First-principles data

At the PET-MAD-S 1.6 (machine-learned potential) level, Mg2AsBr (R3m) (remark: without LO-TO splitting) shows a highest phonon wavenumber at q = 0 (without LO–TO splitting) of 369 cm^-1.
At the HSE06@PBE level, SnWO5 (Pm) (+1.5% biaxial strain in the (001) plane) shows a calculated bandgap energy of 2.06 eV.
According to DFT (PBEsol), molybdenum nickel phosphide (Mo2Ni3P) (P6_3/mmc) (under biaxial strain of -2.25% in the (10-10) plane) has a c of 7.151 Å, a density of 9.728 g/cm^3, a ⟨d_NN⟩ of 2.369 Å, a shortest P–neighbor distance in the first coordination shell of 2.242 Å, a distance from P to its farthest first-shell neighbor of 2.267 Å and an out-of-plane strain ε_⊥ for the (10-10) orientation of 1.969 %. Experimentally, unstrained Mo2Ni3P (MgZn2 type, P63/mmc) has a = 4.688, c = 7.601 Å (X-ray diffraction) and a density of 9.15 g/cm³ (X-ray density, X-ray diffraction).
According to DFT (r2SCAN), 2H-AlP has a softest optical mode frequency at q = 0 (negative if unstable) of 111.6 cm^-1, an average high-frequency dielectric constant of 7.378, a mean long-wavelength refractive index of 2.716 and a n_e − n_o of 0.055. In experiments on AlP (F-43m), the electronic permittivity is 7.54. In experiments on AlP (zincblende, F-43m), the refractive index is 3.027 (300 K).
According to PBE+D3(BJ), ordered W0.5Mo0.5S0.5Se1.5 (Cm) (applied [010]–[100] shear of +1.8%) has a softest optical mode frequency at q = 0 (negative if unstable) of 107.4 cm^-1, an average high-frequency dielectric constant of 13.58 and a mean long-wavelength refractive index of 3.686.
At the DFT (PBE) level, δ-WN (P-6m2) shows a formation energy of -0.09 eV atom⁻¹. Measurements on it find a formation enthalpy of -24.5 kJ/mol (δ, WC-type, 298 K).
According to DFT (PBEsol), BeCdNF (P3m1) (P = 5 GPa) has a volume of 13.1 Å³/atom.
According to DFT (r2SCAN), a sheet of SnSe2 has a softest optical mode frequency at q = 0 (negative if unstable) of 112.2 cm^-1.
According to MACE-MPA-0+D3(BJ) (machine-learned potential), LiOH (P4/nmm) (ε_[100] = +1.5%, uniaxial) has an elastic strain energy of 0.302 meV/atom and a uniaxial stress (+ tensile, − compressive) of 0.752 GPa.
According to PBE+D3(BJ), ordered Mo0.75W0.25S2 (Pmm2) has a formation energy of -0.99 eV atom⁻¹.
According to MACE-MPA-0 (machine-learned potential), TaTe4 (P4/mcc) has a formation energy of -0.31 eV atom⁻¹.
According to DFT (r2SCAN), orthorhombic Cu2GeSe3 (Imm2) (-0.5% biaxial strain in the (001) plane) has a volume of 21.5 Å³/atom. In experiments on unstrained Cu2GeSe3 (Cc), the volume is 21.48 Å³/atom (293 K, diffraction).
According to GW (G0W0@PBE), ordered Cd0.25Zn0.75O (Cm) has a calculated minimum direct energy gap of 1.052 eV. In the lab, Cd0.25Zn0.75O (alloy, P63mc) shows a band gap of 2.46 eV (film, near-band-edge luminescence).
At the DFT (PBEsol) level, ordered TiSi0.5Ge0.5 (C2/m) (under biaxial strain of -3.6% in the (010) plane) shows a volume of 14.4 Å³/atom.
According to DFT (PBEsol), β-tridymite SiO2 (P6_3/mmc) (uniaxial ε_[0001] = +1.6%, ε_⊥ = 0) has a ⟨d_NN⟩ of 1.618 Å, a shortest O–neighbor distance in the first coordination shell of 1.617 Å and a distance from O to its farthest first-shell neighbor of 1.625 Å.
At the GFN1-xTB (tight binding) level, Ge5Sn (P2/m) (under biaxial strain of -1.2% in the (001) plane) shows a volume of 25.1 Å³/atom.
According to DFT (PBEsol), ordered Ba0.5Ca0.5NbO3 (Imm2) has a volume of 13.2 Å³/atom.
At the MACE-MPA-0 (machine-learned potential) level, SrSnHf2O6 (P4/mmm) shows a formation energy of -3.05 eV atom⁻¹.
According to PET-OMat-S (machine-learned potential), the Fe-Co-Mn compound Fe2CoMn (P4/mmm) has a softest optical mode frequency at q = 0 (negative if unstable) of 198.1 cm^-1.
At the DFT-LDA level, barium bismuth tantalum oxide (Ba2BiTaO6) (I4/m) (remark: doubtful) shows an average of the 4 shortest interatomic distances from the Ba site of 2.703 Å.
At the DFT (PBEsol) level, CoSnF6 (Fm-3m) shows a formation energy of -2.13 eV atom⁻¹.
At the PET-MAD-S 1.6 (machine-learned potential) level, ordered Cd0.25Hg0.75Se (P-43m) (under biaxial strain of -1% in the (001) plane) (remark: without LO-TO splitting) shows a highest phonon wavenumber at q = 0 (without LO–TO splitting) of 175 cm^-1.
According to DFT (PBEsol), the Co-Pd-Cu-Sn compound CoPd3Cu2Sn6 (P-3m1) (ε_[0001] = -1%, uniaxial) (remark: doubtful: the average over energy may be far from the value at the Fermi level itself, and can even change the other way) has a density of states within about 0.4 eV of the Fermi energy of 0.502 states/eV per atom.
According to GFN1-xTB (tight binding), ZrSSe (P3m1) (ε_[11-20] = -2.4%, uniaxial) (remark: doubtful: it relaxed to a cell whose proportions differ from the given one's by over 8%; without LO-TO splitting) has a highest phonon wavenumber at q = 0 (without LO–TO splitting) of 255 cm^-1.